DFT results

crystal  space group  system  measured  method  remark  work function [eV]
KFe2S3  Cmcm, orthorhombic  (110)-oriented surface, 6.7 Å film  -  r²SCAN  doubtful  3.91
SnPb2SiCGe3  Amm2  (010) surface, 8.3 Å film  -  GGA-PBE  -  4.32
CoSBr  Pmmn, orthorhombic  isolated sheet, 2 layers  -  GGA-PBE  -  5.83
molybdenum(IV) telluride (MoTe2)  P2_1/m, monoclinic  isolated sheet, 1 layer  MoTe2 (1T' (monoclinic), P21/m): work function = 4.5 eV (film, UPS)  PBE+rVV10L  -  4.49
AlBN2  -  (010) film, about 10 Å thick (on the ordered crystal's own axes), with In for the outermost Al  -  PBE+D4  -  4.11
RuRhAl2  -  (110) surface slab, about 10 Å thick, with Ti for the outermost Al  -  GGA-PBEsol  -  4.83
purple plague (AuAl2)  Fm-3m  (111) surface, 13.9 Å film  -  GGA-PBEsol  -  4.32
NiTeSe  P3m1  (11-20) surface, 5.6 Å film  -  GGA-PBEsol  -  4.94